Calculated properties

Q: What does G0W0@r2SCAN give for cubic Br3CaCs (start: r²SCAN)?
A: The lowest direct r2SCAN+G0W0 bandgap is 7.52 eV and the energy of the minimum direct gap above E_g in r²SCAN-based G₀W₀ is 0.25 eV.

Task: estimate the G0W0@r2SCAN result for alpha-GeS (start: r²SCAN).
Answer: lowest direct r2SCAN+G0W0 bandgap 1.59 eV and energy of the minimum direct gap above E_g in r²SCAN-based G₀W₀ 0.54 eV
In experiments on GeS (Pnma), the smallest direct gap is 1.59 eV (single crystal, 295 K, photoreflectance).

Task: estimate the G0W0@r2SCAN result for AgLiSrTe2 (P3m1) (start: r²SCAN).
Answer: lowest direct r2SCAN+G0W0 bandgap 2.59 eV and energy of the minimum direct gap above E_g in r²SCAN-based G₀W₀ 0.00 eV

Q: What does G0W0@r2SCAN give for LiAlS2 (Pna21) (start: r²SCAN)?
A: The lowest direct r2SCAN+G0W0 bandgap is 6.31 eV and the energy of the minimum direct gap above E_g in r²SCAN-based G₀W₀ is 0.00 eV.

Q: What does G0W0@r2SCAN give for wurtzite BeO (P63mc) (start: r²SCAN)?
A: The lowest direct r2SCAN+G0W0 bandgap is 11.18 eV and the energy of the minimum direct gap above E_g in r²SCAN-based G₀W₀ is 0.00 eV.
Experimentally, it has a band gap of 10.6 eV.

Task: estimate the G0W0@r2SCAN result for LuNbO6Sn2 (R3m).
Answer: lowest direct r2SCAN+G0W0 bandgap 4.02 eV and energy of the minimum direct gap above E_g in r²SCAN-based G₀W₀ 0.00 eV

Q: What does G0W0@r2SCAN give for BrIrSe2 (Pca2_1) (start: r²SCAN)?
A: The lowest direct r2SCAN+G0W0 bandgap is 1.96 eV and the energy of the minimum direct gap above E_g in r²SCAN-based G₀W₀ is 0.07 eV.

Q: What does G0W0@r2SCAN give for elpasolite Cs2NaYBr6 (Fm-3m)?
A: The lowest direct r2SCAN+G0W0 bandgap is 7.19 eV and the energy of the minimum direct gap above E_g in r²SCAN-based G₀W₀ is 0.00 eV.

Q: What does G0W0@r2SCAN give for CsF6P (R-3m)?
A: The lowest direct r2SCAN+G0W0 bandgap is 13.05 eV and the energy of the minimum direct gap above E_g in r²SCAN-based G₀W₀ is 0.00 eV.

Q: What does G0W0@r2SCAN give for HfO2S2Zr (R3m)?
A: The lowest direct r2SCAN+G0W0 bandgap is 3.75 eV and the energy of the minimum direct gap above E_g in r²SCAN-based G₀W₀ is 0.05 eV.

Task: estimate the G0W0@r2SCAN result for Br6In2Ti (P-31m) (start: r²SCAN).
Answer: lowest direct r2SCAN+G0W0 bandgap 1.30 eV and energy of the minimum direct gap above E_g in r²SCAN-based G₀W₀ 0.00 eV

Q: What does G0W0@r2SCAN give for cubic Cl3CsSr (Pm-3m) (start: r²SCAN)?
A: The lowest direct r2SCAN+G0W0 bandgap is 8.40 eV and the energy of the minimum direct gap above E_g in r²SCAN-based G₀W₀ is 0.19 eV.

Q: What does G0W0@r2SCAN give for Li3O4V (P6_3mc) (start: r²SCAN)?
A: The lowest direct r2SCAN+G0W0 bandgap is 7.03 eV and the energy of the minimum direct gap above E_g in r²SCAN-based G₀W₀ is 0.00 eV.
As measured, Li3O4V (Pmn21) has an optical gap of 3.87 eV (single crystal, UV-visible transmission edge).

Task: estimate the G0W0@r2SCAN result for NaAu2P3 (C2/c) (start: r²SCAN).
Answer: lowest direct r2SCAN+G0W0 bandgap 1.33 eV and energy of the minimum direct gap above E_g in r²SCAN-based G₀W₀ 0.25 eV

Q: What does G0W0@r2SCAN give for InPS4 (I-4) (start: r²SCAN)?
A: The lowest direct r2SCAN+G0W0 bandgap is 4.09 eV and the energy of the minimum direct gap above E_g in r²SCAN-based G₀W₀ is 0.19 eV.
When InPS4 (I-4) is measured, the band gap is 3.44 eV.

Task: estimate the G0W0@r2SCAN result for MgO7S2 (P-1).
Answer: lowest direct r2SCAN+G0W0 bandgap 10.03 eV and energy of the minimum direct gap above E_g in r²SCAN-based G₀W₀ 0.00 eV

Q: What does G0W0@r2SCAN give for Cl4Pt2Te (Pm) (start: r²SCAN)?
A: The lowest direct r2SCAN+G0W0 bandgap is 3.30 eV and the energy of the minimum direct gap above E_g in r²SCAN-based G₀W₀ is 0.50 eV.

Task: estimate the G0W0@r2SCAN result for antifluorite K2Se (start: r²SCAN).
Answer: lowest direct r2SCAN+G0W0 bandgap 4.19 eV and energy of the minimum direct gap above E_g in r²SCAN-based G₀W₀ 0.09 eV

Q: What does G0W0@r2SCAN give for Y2Ti2O5S2 (I4/mmm)?
A: The lowest direct r2SCAN+G0W0 bandgap is 2.59 eV and the energy of the minimum direct gap above E_g in r²SCAN-based G₀W₀ is 0.00 eV.
Experimentally, Y2Ti2O5S2 (I4/mmm) has a band gap of 1.9 eV.

Task: estimate the G0W0@r2SCAN result for BiHfTaS6 (R3) (start: r²SCAN).
Answer: lowest direct r2SCAN+G0W0 bandgap 2.27 eV and energy of the minimum direct gap above E_g in r²SCAN-based G₀W₀ 0.16 eV

Task: estimate the G0W0@r2SCAN result for AlB2LuO6 (C2).
Answer: lowest direct r2SCAN+G0W0 bandgap 8.04 eV and energy of the minimum direct gap above E_g in r²SCAN-based G₀W₀ 0.23 eV

Q: What does G0W0@r2SCAN give for low-cristobalite AlO4P (C222_1)?
A: The lowest direct r2SCAN+G0W0 bandgap is 9.50 eV and the energy of the minimum direct gap above E_g in r²SCAN-based G₀W₀ is 0.00 eV.

Q: What does G0W0@r2SCAN give for LaP3O9 (C2221) (start: r²SCAN)?
A: The lowest direct r2SCAN+G0W0 bandgap is 9.05 eV and the energy of the minimum direct gap above E_g in r²SCAN-based G₀W₀ is 0.00 eV.

Task: estimate the G0W0@r2SCAN result for alpha-SnS (Pnma).
Answer: lowest direct r2SCAN+G0W0 bandgap 1.88 eV and energy of the minimum direct gap above E_g in r²SCAN-based G₀W₀ 0.31 eV
When it is measured, the smallest direct gap is 1.28 eV (orthorhombic puckered-layer (Pmcn), 300 K, polarized reflection/transmission).